Simulation summary

crystal & space group & case & functional & remark & result & lab value \\
\hline
Cs₂BrI(110) slab & P4/mmm & 9.3 Å film & DFT (PBE) & - & E_vac − E_CBM 1.42 eV & - \\
InGaAsSb & Pmm2 & Si replacing Ga (Si_{Ga}), 1 in 8 & r2SCAN meta-GGA & - & cell parameter a 4.352 Å; length of lattice vector b 4.310 Å; c 6.132 Å; mean dopant-site bond length (CN = 4) 2.537 Å; volume change per atom 0.222 % & - \\
2H-TaS₂ & P6₃/mmc & - & DFT-LDA & - & formation enthalpy -1.23 eV atom⁻¹ & formation enthalpy = -354 kJ/mol (powder, Kubaschewski's thermochemical tables) \\
GeSiO₄(100) slab & P2₁ & 4.3 Å film & MS2 & doubtful: it includes the strain energy of another functional's geometry & E_surf 0.46 J m⁻² & - \\
AgCl & F-43m & - & DFT (PBE) & - & cell parameter a 6.052 Å; D_calc 4.294 g/cm^3; average nearest-neighbor distance ⟨dNN⟩ 2.621 Å; avg. distance from Ag to its 4 NNs 2.621 Å & AgCl (phase not stated): density = 5.681 g/cm³ (single crystal, 80 K) \\
WMoS₂Se₂ & Cm & nanosheet, 1 layer & HSE06@PBE & - & calculated smallest valence-to-conduction band gap at the same k-point 2.264 eV & WMoS2Se2 (alloy, P63/mmc): optical gap = 1.74 eV (nanostructure, UV-Vis absorbance) \\
CdZnS2 & R3m & - & DFT (PBEsol) & doubtful: it includes the strain energy of another functional's geometry & formation enthalpy -0.68 eV atom⁻¹ & - \\
HfFe₆Ge₆(101̄1) slab & P6/mmm & 7.5 Å film & DFT (PBEsol) & not the ground state & average nearest-neighbor distance ⟨dNN⟩ 2.433 Å; z_max − z_min of the slab's atomic positions 6.444 Å; smallest interatomic separation 2.304 Å & - \\
SrAl₂Si₂(112̄0) slab & P3̄m1 & 4.2 Å film & DFT (PBE) & - & average nearest-neighbor distance ⟨dNN⟩ 2.604 Å; z_max − z_min of the slab's atomic positions 2.381 Å; smallest interatomic separation 2.462 Å & - \\
InGaSe₂ & P6̄m2 & neutral Se-on-Ga antisite (Se_{Ga}), 32-atom cell, from the pure elements & PBE+D3(BJ) & doubtful & ΔEf 2.13 eV & - \\
Ni(001) slab & - & 3.5 Å film & DFT (PBEsol) & - & density of states within about 0.2 eV of the Fermi energy 1.704 states/eV per atom; near-EF spin polarization -77.32 %; maximum local spin moment 0.713 μ_B & - \\
rhombohedral CsGeBr₃(112̄0) slab & R3m & 4.0 Å film & PBE0@PBE & - & calculated smallest valence-to-conduction band gap at the same k-point 4.527 eV & - \\
4H-ZnS & P63mc & (10-10) surface, 10.0 Å film & DFT (PBE) & - & E_vac − E_VBM 5.85 eV & ZnS (phase not stated): ionisation energy = 7.5 eV (photothreshold) \\
CuGaAsCl(010) slab & Cc & 3.9 Å film & PET-OMAD-S (machine-learned potential) & - & E_surf 0.22 J m⁻² & - \\
rock-salt ZnO(001) slab & Fm3̄m & 4.3 Å film & rSCAN & - & E_vac − E_CBM 4.10 eV & ZnO (P63mc): electron affinity = 4.2 eV (approximate) \\
Sb₂SSeTe & R3m & nanosheet, 2 layers & HSE06@PBE & doubtful & E_vac − E_VBM 4.41 eV & - \\